According to hybrid DFT (HSE06), trigonal VMo3Se3Te5 (P3m1) (at 1.5 GPa) has an average DOS within approximately ±0.4 eV of the Fermi level of 0.057 states/eV per atom, a degree of spin polarisation around EF of 24.63 % and a largest on-site spin moment of 1.366 μB.

According to hybrid DFT (HSE06), tetragonal LiGdMg2 (I4/mmm) (in the unit cell of Mg2GdAg) has an average DOS within approximately ±0.4 eV of the Fermi level of 0.523 states/eV per atom and a largest on-site spin moment of 7.548 μB.

According to optB86b-vdW, cubic GaNi2S4 (Fd-3m) has an average DOS within approximately ±0.4 eV of the Fermi level of 0.696 states/eV per atom.

According to HISS, orthorhombic NiW5Nb6 (Immm) has an average DOS within approximately ±0.4 eV of the Fermi level of 0.559 states/eV per atom.

According to r²SCAN+rVV10, rhombohedral Pb2SnFeO6 (R3) has an average DOS within approximately ±0.4 eV of the Fermi level of 0.214 states/eV per atom, a degree of spin polarisation around EF of 98.81 % and a largest on-site spin moment of 3.458 μB.

According to TM, monoclinic GaNi2S3 (Cm) has an average DOS within approximately ±0.4 eV of the Fermi level of 0.511 states/eV per atom.

According to DFT (r2SCAN), trigonal Sn3Co2La9 (P-3m1) has an average DOS within approximately ±0.4 eV of the Fermi level of 0.830 states/eV per atom.

According to r²SCAN+rVV10, trigonal ReW3S7Te (P3m1) has an average DOS within approximately ±0.4 eV of the Fermi level of 0.290 states/eV per atom.

According to DFT (r2SCAN), orthorhombic Cu3AsS3Se (Amm2) has an average DOS within approximately ±0.4 eV of the Fermi level of 0.225 states/eV per atom and an energy relative to the ordered Cm structure of 1.549 meV per atom.

According to DFT (PBEsol), trigonal TiTa2Ge3C6 (P3m1) has an average DOS within approximately ±0.4 eV of the Fermi level of 0.301 states/eV per atom, a VRH shear modulus G of 78.59 GPa, a Young's modulus (Voigt–Reuss–Hill average) of 206.4 GPa, a second-order elastic constant C11 of 333.5 GPa, a second-order elastic constant C12 of 115.7 GPa and a second-order elastic constant C13 of 106.1 GPa.

At the HSE12s level, SrCu4Sn2 (I4/mcm) shows an average DOS within approximately ±0.4 eV of the Fermi level of 0.242 states/eV per atom.

At the HISS level, orthorhombic VUC2 (Pnma) shows an average DOS within approximately ±0.4 eV of the Fermi level of 0.455 states/eV per atom.

According to DFT (PBEsol), Sb5Ga3N4As4 (R3m) (on the lattice of In5Ga3N4As4) has an average DOS within approximately ±0.4 eV of the Fermi level of 0.275 states/eV per atom.

At the AM05 level, monoclinic Co4V3ZrGe4 (Pm) shows an average DOS within approximately ±0.4 eV of the Fermi level of 0.893 states/eV per atom.

At the DFT (r2SCAN) level, Nb3WSi2C6 (P3m1) (+1.5% shear strain between [11-20] and [0001]) (remark: doubtful: the average over energy may be far from the value at the Fermi level itself, and can even change the other way) shows an average DOS within approximately ±0.4 eV of the Fermi level of 0.402 states/eV per atom.

At the r²SCAN+rVV10 level, monoclinic Zn2Au9 (C2/m) shows an average DOS within approximately ±0.4 eV of the Fermi level of 0.267 states/eV per atom.

According to HSE06+D3(BJ), Ge5S2Se4Te4 (P3m1) has an average DOS within approximately ±0.4 eV of the Fermi level of 0.342 states/eV per atom.

At the DFT (PBEsol) level, MoReS2Te2 (Imm2) (+1.6% biaxial strain in the (001) plane, other dimensions held) shows an average DOS within approximately ±0.4 eV of the Fermi level of 0.440 states/eV per atom, a strain energy per atom of 5.001 meV per atom and a half-trace of the in-plane stress tensor (compression negative) of 2.301 GPa.

At the rVV10 level, NbMoSe4 (Pmma) shows an average DOS within approximately ±0.4 eV of the Fermi level of 0.617 states/eV per atom, a VRH shear modulus G of 24.66 GPa, a Young's modulus (Voigt–Reuss–Hill average) of 63.09 GPa, a maximum zone-centre vibrational frequency of the computational cell of 302.0 cm^-1, an energy relative to the ordered Pmmn structure of 0.768 meV per atom and a νH of 0.279.

At the hybrid DFT (HSE06) level, triclinic AlGaInSb3 (P1) (Cm atomic arrangement) (remark: doubtful: the cells may differ in a second way, such as a distortion that only some of them made, so their differences needn't come from the stated change) shows an average DOS within approximately ±0.4 eV of the Fermi level of 0.338 states/eV per atom.

At the DFT (PBEsol) level, orthorhombic Ni7PdPtFe3 (Fmmm) (Fmmm configuration, 100% heteroatomic pairs) shows an average DOS within approximately ±0.4 eV of the Fermi level of 0.902 states/eV per atom, a degree of spin polarisation around EF of -58.03 %, a largest on-site spin moment of 3.034 μB and an energy relative to the ordered Pmm2 structure of -2.742 meV per atom.

According to rev-vdW-DF2, monoclinic manganese ditelluride (MnTe2) (C2/m) has an average DOS within approximately ±0.4 eV of the Fermi level of 0.735 states/eV per atom, a degree of spin polarisation around EF of -15.70 % and a largest on-site spin moment of 2.983 μB. In the lab, MnTe2 (Pa-3) shows an ordered moment of 4.28 μB (for Mn, 4 K, neutron diffraction).

At the DFT (r2SCAN) level, orthorhombic Sn2Nb (Fddd) (in the unit cell of WSn2) shows an average DOS within approximately ±0.4 eV of the Fermi level of 0.471 states/eV per atom, a VRH shear modulus G of 61.79 GPa, a Young's modulus (Voigt–Reuss–Hill average) of 162.3 GPa, a νH of 0.314, a longitudinal acoustic velocity (polycrystalline average) of 5.099 km/s and a polycrystalline transverse sound velocity of 2.657 km/s.

At the DFT (LDA) level, hexagonal GaAl5Ag12 (P-62m) shows an average DOS within approximately ±0.4 eV of the Fermi level of 0.276 states/eV per atom.

According to DFT (r2SCAN), monoclinic Cu3CaSi2 (C2/m) has an average DOS within approximately ±0.4 eV of the Fermi level of 0.385 states/eV per atom and an energy relative to the P6/mmm phase of -85.33 meV per atom.

According to DFT (r2SCAN), orthorhombic MnCu3O4 (Cmmm) has an average DOS within approximately ±0.4 eV of the Fermi level of 0.430 states/eV per atom, a degree of spin polarisation around EF of -68.03 %, a maximum zone-centre vibrational frequency of the computational cell of 673.2 cm^-1 and a largest on-site spin moment of 2.946 μB.

At the DFT (PBEsol) level, monoclinic PtPdMg4Ba2 (Pm) shows an average DOS within approximately ±0.4 eV of the Fermi level of 0.545 states/eV per atom.

At the DFT (PBEsol) level, Lu6Se5 (C2/m) (-0.8% biaxial strain in the (001) plane) shows an average DOS within approximately ±0.4 eV of the Fermi level of 0.515 states/eV per atom, a strain energy per atom of 1.041 meV per atom and a half-trace of the in-plane stress tensor (compression negative) of -0.821 GPa.

At the DFT (r2SCAN) level, In5AlP2As4 (P4mm) (+2% uniaxial strain along [110]) shows an average DOS within approximately ±0.4 eV of the Fermi level of 0.421 states/eV per atom.

According to DFT (PBEsol), trigonal Cu4Pd5Ge2Sb (P3m1) has an average DOS within approximately ±0.4 eV of the Fermi level of 0.345 states/eV per atom.

According to DFT (r2SCAN), hexagonal Co5NiGe3 (P63/mcm) has an average DOS within approximately ±0.4 eV of the Fermi level of 0.781 states/eV per atom, a degree of spin polarisation around EF of -13.40 % and a largest on-site spin moment of 1.335 μB.

According to DFT (r2SCAN), Zr3Nb4N7 (R-3m) (at 6 GPa) has an average DOS within approximately ±0.4 eV of the Fermi level of 0.395 states/eV per atom.